r²SCAN+D4 predicts that the europium iridium silicide EuIr2Si2 (I4/mmm) has a volume of 16.9 Å³/atom. In the lab, it shows a volume of 16.78 Å³/atom (diffraction).
HSE06+D3 gives CdI2-type CoBr2 (remark: D3 may have made this false) a spin moment of Co of 2.67 μB. In the lab, it shows an ordered moment of 2.86 μB (for Co, 4.2 K).
BEEF-vdW predicts that intermetallic PrPt (Pnma) has a formation energy of -1.13 eV/atom. When PrPt (Cmcm) is measured, the formation enthalpy is -206.9 kJ/mol, or -1.072 eV/atom (298 K, high temperature calorimetry).
G0W0@r²SCAN predicts that antimonselite (Sb2Se3) (structure from r2SCAN with the rVV10 vdW correction) has a theoretical least direct gap of 1.49 eV. When Sb2Se3 (Pnma) is measured, the smallest direct gap is 1.17 eV (orthorhombic, 298 K).
PBE+D3 predicts that zinc-blende CuCl (F-43m) has a TO phonon at Γ of 161 cm⁻¹. Measurements on it find a zone-centre TO phonon of 161 cm⁻¹ (zincblende).
r²SCANh predicts that wurtzite MgTe has a theoretical least direct gap of 3.65 eV. Experimentally, it has a band gap of 3.49 eV (β, wurtzite, direct).
optB88-vdW gives rock-salt MnO (Fm-3m) a theoretical least direct gap of 1.34 eV.
DFT (r2SCAN) predicts that alpha-WB (I41/amd) has a cohesive energy of 7.46 eV per atom. In the lab, it shows a cohesive energy of 7.73 eV per atom (tetragonal, atomization energy from thermochemical data at 298 K).